At the PBE+D3 level, AuGaTe2 (#166) (at 2 GPa) shows a volume per atom of 23.7 Å^3/atom. According to LDA, Cu4ICl3 (#215) has a volume per atom of 19.8 Å^3/atom. At the EAM (force field) level, L10 NiCu (P4/mmm) (-2.4% biaxial strain in the (001) plane) shows a volume per atom of 11.3 Å^3/atom. When unstrained ZnS (F-43m) is measured, the volume is 19.09 Å³/atom (diffraction). At the MACE-MPA-0 (machine-learned potential) level, cubic zinc monosulfide (+1.5% uniaxial strain along [111]) shows a volume per atom of 20.4 Å^3/atom. At the SevenNet-l3i5 (machine-learned potential) level, Hf3Mo3Sn2 (R32) shows a volume per atom of 18.9 Å^3/atom. At the RPBE level, Mg3ZnO4 (P4/mmm) shows a volume per atom of 10.2 Å^3/atom. Measurements on AgAlO2 (P63/mmc) at ambient pressure find a volume of 11.09 Å³/atom (diffraction). According to LDA, AgAlO2 (R3m) (at 3 GPa) has a volume per atom of 10.2 Å^3/atom. According to SevenNet-l3i5+D3(BJ) (machine-learned potential), Al2SeS (#187) has a volume per atom of 22.7 Å^3/atom. According to PBE, HfTi3Si8 (C222) (-3.6% biaxial strain in the (001) plane) has a volume per atom of 13.8 Å^3/atom. At the PBE level, GeSi3C3Sn (#156) (-1.2% biaxial strain in the (11-20) plane) shows a volume per atom of 14.1 Å^3/atom. According to PBE+U, Eu5Au2Bi (I4/mcm) has a volume per atom of 33.6 Å^3/atom. In the lab, Al2SiO5 (Pnnm) shows a volume of 10.70 Å³/atom (298 K, diffraction). According to rigid-ion Morse (force field), Al2SiO5 (#58) has a volume per atom of 10.5 Å^3/atom. According to r2SCAN, ZrMoSi4 (#3) (-0.8% biaxial strain in the (010) plane) has a volume per atom of 14.7 Å^3/atom. When unstrained Fe3Sn (P63/mmc) is measured, the volume is 13.98 Å³/atom (diffraction). According to PET-OMat-S (machine-learned potential), D019 Fe3Sn (+1% biaxial strain in the (0001) plane) has a volume per atom of 14.1 Å^3/atom. At the PET-MAD-S 1.6 (machine-learned potential) level, Ga3NPAs (Cm) (+1% biaxial strain in the (001) plane) shows a volume per atom of 17.8 Å^3/atom. According to PBEsol, Mg2Sn2STe3 (#47) has a volume per atom of 26.7 Å^3/atom. At the PBEsol level, PbSi2C3 (Imm2) (+2.4% uniaxial strain along [010]) shows a volume per atom of 13.0 Å^3/atom. Measurements on FePt3 (Pm-3m) find a volume of 14.42 Å³/atom (diffraction). At the PBEsol level, FePt3 (#123) shows a volume per atom of 14.3 Å^3/atom. Measurements on KNbO3 (Amm2) find a volume of 12.94 Å³/atom (diffraction). At the PBEsol level, potassium metaniobate (KNbO3) (#38) shows a volume per atom of 12.8 Å^3/atom. At the rev-vdW-DF2 level, Cd2OS (#156) (+3.6% biaxial strain in the (0001) plane) shows a volume per atom of 21.8 Å^3/atom. According to RPBE, MgZn3S2Se2 (#6) has a volume per atom of 24.1 Å^3/atom. According to PET-OMat-S (machine-learned potential), CoPdCuIn (F-43m) has a volume per atom of 14.6 Å^3/atom. At the PBE level, CsScNb2O7 (#123) shows a volume per atom of 15.4 Å^3/atom. Experimentally, Cs2NaYCl6 (Fm-3m) has a volume of 30.97 Å³/atom (diffraction). According to LDA, Cs2NaYCl6 (P4/mmm) (P4/mmm order with 67% unlike pairs) has a volume per atom of 28.2 Å^3/atom.